L12 Ni3Fe, under 2.5 GPa by EAM (force field) → cell volume per atom 10.3 Å^3/atom; vs experimental value: Ni3Fe (Pm-3m) at ambient pressure: volume 11.14 Å³/atom (diffraction)
MgCd2ZnS4 (space group P3m1), P3m1 ordering, 30% unlike pairs by PBE (remark: doubtful: it includes the strain energy of another functional's geometry) → formation energy from the elements -0.84 eV per atom
titanium nitride (TiN) (space group Fm-3m), using the ZrN cell parameters by PBEsol+SOC → computed bandgap 0.00 eV; vs experimental value: unstrained TiN (phase not stated): band gap 0 eV (metallic, no gap)
AuBe (space group R-3m) by LDA → bulk modulus B0 174 GPa
barium monogermanide (BaGe) (space group Cmcm) by PBEsol → cell volume per atom 31.9 Å^3/atom; vs experimental value: volume 32.45 Å³/atom (diffraction)
Ca2TiGeN4 (space group I-4) by PET-OMAD-S (machine-learned potential) → formation energy from the elements -1.09 eV per atom
Mg5Zn2O7 (space group C2/m) by HSEsol → computed smallest direct gap 5.332 eV
TiWC (space group P3m1) by MACE-MPA-0 (machine-learned potential) → formation energy from the elements -0.49 eV per atom
PbSrHf2O6 (space group Amm2) by PBEsol (remark: doubtful: it includes the strain energy of another functional's geometry) → formation energy from the elements -2.96 eV per atom
TiV3O8 (space group P2/m), under 10 GPa by PET-OMat-S (machine-learned potential) → cell volume per atom 10.0 Å^3/atom
MgCd2O3 (space group P3m1) by RPBE → harmonic mean of the directional hole effective masses 0.396 m_0
ScTaO4 (space group Pc) by SevenNet-l3i5 (machine-learned potential) → bulk modulus B0 118 GPa